DFT results

CrNbO4 in I-4m2, #119 / vdW-DF-C09 / theoretical electronic band gap 0.00 eV [lab value: CrNbO4 (alloy, P42/mnm): band gap 2.39 eV (UV-vis diffuse reflectance)]
TaTiN2 in Imm2, #44, +1% biaxial strain in the (010) plane / GGA-PBE / largest Ta–ligand distance in the first coordination shell 2.205 Å / relative change in the (010) interplanar spacing -0.293 %
SiS2-type BeCl2, +4.5% uniaxial strain along [001] / LDA / theoretical lowest direct band-gap energy E_dir 6.185 eV
Fe4Co3Ni in P4/mmm, #123 / GGA-PBEsol / density of electronic states g(E) within roughly 0.2 eV on either side of the Fermi level 0.983 states/eV per atom / spin polarization near EF -69.50 % / highest spin magnetic moment among all atomic sites 2.735 μ_B
Pb2HfTiO6 in I4/m, #87, +1.5% uniaxial strain along [100] / GGA-PBE / theoretical lowest direct band-gap energy E_dir 2.361 eV
PtNiSi2 in Pmn2_1, #31 / optB88-vdW / density of electronic states g(E) within roughly 0.2 eV on either side of the Fermi level 0.305 states/eV per atom
SnNbMoSe6 in P3m1, #156, at 8 GPa / SCAN / density of electronic states g(E) within roughly 0.2 eV on either side of the Fermi level 0.355 states/eV per atom
Si5GeN8 in Cc, #9, -1.6% uniaxial strain along [100] / PET-MAD-S 1.6 (machine-learned potential) / ΔE vs. the undeformed cell 2.790 meV atom⁻¹ / uniaxial normal stress (compression negative) -5.172 GPa